HfS2, sheet, +1.5% biaxial strain in its plane by r2SCAN → IP 6.85 eV
TiHfO4 in I41md, no. 109, ε_biax = +0.75% in the (001) plane by SevenNet-0 (machine-learned potential) → average volume per atom 11.8 Å³ per atom
KLaCd2O4 in P4/mmm, -0.5% uniaxial strain along [100] by PBEsol → average volume per atom 16.0 Å³ per atom
wurtzite AgBr by WC → calculated VBM–CBM gap 0.91 eV [observed: AgBr (Fm-3m): band gap 2.5 eV (powder, UV-vis diffuse reflectance)]
HfSiO4 in P2, no. 3 by r2SCAN (remark: doubtful) → hole effective mass (harmonic mean over directions) 3.027 m₀
MnSb2F12 in P-1, no. 2 by r2SCAN+rVV10 → cell length a 4.957 Å, b 5.469 Å, c lattice constant 8.496 Å, ρ_calc 4.457 g/cm3, nearest-neighbor distance averaged over all atoms 1.912 Å [observed: a = 5.173, b = 5.549, c = 8.882 Å (single crystal, single-crystal X-ray diffraction, on the paper's own axes)]
Bi2Sb2SeTe5 in Cm, no. 8 by PET-MAD-S 1.6+D3(BJ) (machine-learned potential) → average volume per atom 33.0 Å³ per atom
HfSe2 in P63/mmc, no. 194 by rev-vdW-DF2 → lowest q = 0 optical phonon frequency ν_opt (minus sign if imaginary) 17.11 1/cm
Pt3Pd2Ni3Si4 in Pm by PBEsol (remark: doubtful: it includes the strain energy of another functional's geometry) → ΔEf -0.65 eV per atom
Pt2S3Se in P3m1, no. 156 by PBE+D3(BJ) → average volume per atom 19.1 Å³ per atom
CuPt-ordered GaInP2 by r2SCAN → lowest q = 0 optical phonon frequency ν_opt (minus sign if imaginary) 67.77 1/cm
ZrSiC2 in R3m, no. 160, constrained to the TiSiC2 lattice by PBEsol (remark: without LO-TO splitting) → highest Γ-point phonon frequency 908 1/cm